CHGNet 0.3.0 (machine-learned potential) run on rhombohedral Ni2O6ScTa (R3) finished: average volume per atom = 11.1 Å³ per atom
r2SCAN+SOC run on tetragonal Ba2BiN6Sc (P4/mmm), +0.8% uniaxial strain along [110] finished: average volume per atom = 16.2 Å³ per atom
PET-OMat-S (machine-learned potential) run on CdCN2 (R-3m), -1.6% biaxial strain in the (0001) plane finished: average volume per atom = 13.4 Å³ per atom [lab value: unstrained CdCN2 (R-3m): volume 13.10 Å³/atom (diffraction)]
DFT-r2SCAN run on trigonal Co4In3Y2 (P-3m1) finished: average volume per atom = 18.1 Å³ per atom
DFT-r2SCAN run on Ni5GeAs (P4/mmm) finished: average volume per atom = 11.9 Å³ per atom
PET-OMat-S (machine-learned potential) run on rhombohedral Au2CuGe4 (R-3m) finished: average volume per atom = 19.3 Å³ per atom
vdW-DF3-opt1 run on hexagonal AuBa4Pt2Zn (P-6m2) finished: average volume per atom = 37.0 Å³ per atom
DFT-HSE06 run on monoclinic CoGa8Ni3Y4 (Cm) finished: average volume per atom = 17.2 Å³ per atom
DFT-PBEsol run on tetragonal Co3Si5Ta (I-4m2) finished: average volume per atom = 13.3 Å³ per atom
GFN1-xTB (tight binding) run on rhombohedral Cu6Ge (R-3m) finished: average volume per atom = 14.6 Å³ per atom
HISS run on rhombohedral Mn6STe5 (R3) finished: average volume per atom = 24.1 Å³ per atom
DFT-PBEsol run on tetragonal AuPdTi8Zn2 (I4/mmm) finished: average volume per atom = 15.9 Å³ per atom